formula; space group; system; functional; remark; result; expt.
SrCa5S6; C2/m, #12; -; DFT-PBEsol; -; E_f -2.2 eV atom⁻¹; -
BaAg2Al2; P4/nmm, #129; neutral O interstitial (O_i), 30-atom supercell; DFT-HSE06; -; DOS near E_F (about ±0.4 eV) 0.417 states/eV per atom; -
Cs3IrH6; Fm-3m, #225; (110) slab, d_slab = 9.5 Å; TM; doubtful: it includes the strain energy of another functional's geometry; surface energy γ 0.4 J m-2; -
CoNiGe4; Fmmm, #69; Al substitutional on Ge (AlGe), site fraction 1/16; optB88-vdW; -; DOS near E_F (about ±0.4 eV) 0.392 states/eV per atom; -
Y2Se3; C2/m, #12; neutral Y vacancy defect (VY) (site 3 of 3), 30-atom supercell; DD-r2SCANH; doubtful; computed widest gap in the density of states around E_F 1.325 eV; -
LaAuS2; C2/m, #12; (010) slab, d_slab = 6.9 Å; DFT-PBEsol; -; surface energy γ 0.5 J m-2; -
Mg8Ru3RhIr2Au2; Pm, #6; -; PET-OMAD-S (machine-learned potential); -; "Hill-averaged shear modulus G_H 57.93 GPa; modulus of elasticity (Hill average) 150.6 GPa; maximum zone-centre vibrational frequency of the computational cell 333.4 cm^-1; alloy formation enthalpy from the R-3m parent compounds Mg4Rh2IrAu and Mg4Ru2IrAu -2.440 meV per atom; isotropic Poisson ratio (VRH) 0.300; polycrystalline longitudinal sound velocity 4.617 km s⁻¹"; -
TiHfTaSe6; P1, #1; -; rVV10; -; DOS near E_F (about ±0.4 eV) 0.437 states/eV per atom; -
Pt4Ni4Ga; -; (100) film, about 8 Å thick (on the ordered crystal's own axes), with Co for the outermost Ni; DFT (LDA); -; computed E_g 0.0 eV; -
Cs3H2F; Immm, #71; -; r2SCAN+D3(BJ)-ATM; -; mean atomic volume 30 Å^3/atom; -
In2V2O7; C2/m, #12; (110) slab, d_slab = 5.1 Å; DFT-HSE06; doubtful; work function φ 5.0 eV; -
Si4As3NO2; P1, #1; -; TM; doubtful: it includes the strain energy of another functional's geometry; E_f -0.8 eV atom⁻¹; -
BiSeBr; P3m1, #156; -; sX-LDA; -; "computed smallest direct gap 1.745 eV; hole effective mass m_h* harmonically averaged over directions 0.977 m_0"; BiSeBr (Pnma): smallest direct gap 1.54 eV (film, room-temperature photoluminescence peak)
CuAg3Al3; R3, #146; -; SOGGA; -; "DOS near E_F (about ±0.4 eV) 0.291 states/eV per atom; alloy formation enthalpy from the R3 parent compounds Ag4Al3 and Cu4Al3 16.33 meV per atom"; -
SrMgZn2; R-3m; -; DFT-PBEsol; -; "DOS near E_F (about ±0.2 eV) 0.580 states/eV per atom; average Fermi velocity 5.460 10⁵ m/s; Hill-averaged shear modulus G_H 17.14 GPa; modulus of elasticity (Hill average) 44.39 GPa; elastic tensor component C11 79.81 GPa; elastic tensor component C12 30.32 GPa"; -
Ba2Mg2ScBi4; C2/m, #12; (001) slab, d_slab = 7.2 Å; DFT (LDA); -; work function φ 2.5 eV; -